Computed values

According to HSE06, Ag6SbAsO8 (P23) (remark: doubtful) has a calculated band-gap energy of 0.99 eV.

According to HSE06, palladium tungsten phosphide (PdWP2) (P6_3/mmc) has a K_0 of 199 GPa.

At the HSE06 level, InAlSb2 (Cmmm) shows a calculated band-gap energy of 0.00 eV.

According to PBEsol, In5P4Sb (I-4m2) (-3% biaxial strain in the (001) plane) (remark: without LO-TO splitting) has a highest phonon wavenumber at q = 0 (without LO–TO splitting) of 331 cm⁻¹.

According to r²SCAN, Sc2Bi3Sb3S12 (R3) has a total (electronic + ionic) dielectric constant of 29.4.

According to r2SCAN+D4, Cs2SrCdCl6 (Fm-3m) (+0.8% biaxial strain in the (110) plane) has a total (electronic + ionic) dielectric constant of 10.5.

According to LDA, SnSi2Ge4C (Pm) (remark: doubtful: it includes the strain energy of another functional's geometry) has a mixing energy relative to SnSi6C and SnGe6C in the Pm structure of 33.64 meV atom⁻¹.

According to PBEsol, cobalt gallium germanide (Co3Ga2Ge2) (Immm) has an enthalpy of formation of -0.27 eV per atom.

At the LDA level, the Y-V-Ga compound YV2Ga2 (I4/mmm) shows a density of states within about 0.2 eV of the Fermi energy of 0.993 states/eV per atom.

According to SevenNet-l3i5 (machine-learned potential), strontium indium oxide (Sr3InO) (Pm-3m) (-2% (001) biaxial strain) has a strain energy per atom of 5.106 meV atom⁻¹ and an avg. in-plane stress (+ = tension) of -1.469 GPa.

According to PET-OMAD-S (machine-learned potential), YLu3Zr2P6 (Amm2) (+1.5% biaxial strain in the (010) plane) has a strain energy per atom of 6.574 meV atom⁻¹ and an avg. in-plane stress (+ = tension) of 3.479 GPa.

According to PBEsol, Si (Ia-3) (-1.5% uniaxial strain along [001]) (remark: doubtful: differences from other cells or methods may come from unequal k-meshes, smearings or other settings; without LO-TO splitting) has a highest phonon wavenumber at q = 0 (without LO–TO splitting) of 467 cm⁻¹. Measurements on unstrained Si (diamond cubic, Fd-3m) find a highest zone-centre phonon of 520 cm⁻¹ (single crystal, micro-Raman).

At the MEAM (force field) level, the Co-Pt compound CoPt3 (Pm-3m) (+3.6% shear deformation between [110] and [001]) shows a strain energy per atom of 5.410 meV atom⁻¹ and a τ_shear of 3.361 GPa.

According to MACE-MPA-0 (machine-learned potential), the Hf-Ta-In compound HfTaIn4 (P4/mmm) (-2% (001) biaxial strain) (remark: without LO-TO splitting) has a highest phonon wavenumber at q = 0 (without LO–TO splitting) of 172 cm⁻¹.

According to mBJ, perovskite KZnF3 (Pm-3m) (remark: doubtful) has a harmonic average of the effective mass of holes over crystal directions of 1.371 m_e.

According to PBEsol+D3(BJ)-ATM, Al2Se5 (I4/m) (+1% biaxial strain in the (001) plane, other dimensions held) has a total (electronic + ionic) dielectric constant of 20.0.

According to LDA, GeAs2Te4 (R-3m) (uniaxial strain ε = -2.4% along [1-100]) has a strain energy per atom of 3.865 meV atom⁻¹ and a uniaxial stress σ (positive in tension) of -1.929 GPa.

At the PET-OMat-S (machine-learned potential) level, ordered LiIn0.5Al0.5Se0.5S1.5 (P1) shows an enthalpy of formation of -1.09 eV per atom.

According to MACE-MPA-0+D3(BJ) (machine-learned potential), thortveitite (scandium disilicate) (uniaxial strain ε = +1% along [001]) has a volume of 11.7 Å3/atom. Experimentally, unstrained Sc2Si2O7 (C2/m) has a volume of 11.47 Å³/atom (diffraction).

According to PET-MAD-S 1.6 (machine-learned potential), BaMgAsH (P4/nmm) has a K_0 of 38 GPa.

At the HISS level, Zr2N2Se (P63/mmc) (at 4 GPa) shows a calculated direct band gap of 2.991 eV.

At the PBEsol level, the Nb-In compound Nb3In (P6_3/mmc) shows a volume of 18.4 Å3/atom. As measured, Nb3In (Pm-3n) has a volume of 18.64 Å³/atom (diffraction).

At the DD-r2SCANH level, Zn8SeTe7 (P3m1) shows a calculated band-gap energy of 1.91 eV.

According to HSE06, ZrPb3O8 (C222) has an effective mass of electrons of 0.29 m_e.

At the rVV10 level, germanium monosulfide (P3m1) shows a volume of 24.1 Å3/atom. Experimentally, GeS (Pnma) has a volume of 20.48 Å³/atom (diffraction).

At the PBEsol level, BaLuO6I (P312) (+2% (0001) biaxial strain) shows a lowest zone-center optical phonon frequency (negative if imaginary) of 75.68 cm⁻¹.

According to PET-OMAD-S+D3(BJ) (machine-learned potential), ordered Ba0.25Sr0.5Ca0.25Te (P2/m) (+1% (100) biaxial strain) has a volume of 35.0 Å3/atom.

At the HSE06 level, indium monotelluride (Fm-3m) (+2.4% (111) biaxial strain) (remark: doubtful) shows a strain energy per atom of 5.274 meV atom⁻¹.

At the PBEsol level, magnesium scandium boride (MgScB4) (Pmmm) ((1,1) superlattice) shows a K_0 of 176 GPa.

According to PET-MAD-S 1.6 (machine-learned potential), SrInF6 (Fm-3m) has a volume of 22.2 Å3/atom.

According to PBEsol, ordered In0.5Ga0.5P0.25Sb0.75 (P3m1) (uniaxial strain ε = -1.6% along [0001]) has a strain energy per atom of 2.179 meV atom⁻¹ and a uniaxial stress σ (positive in tension) of -1.498 GPa.

According to r2SCANh, calcium lanthanum niobium oxide (Ca2LaNbO6) (R3) (+2% (0001) biaxial strain) has a calculated direct band gap of 5.102 eV.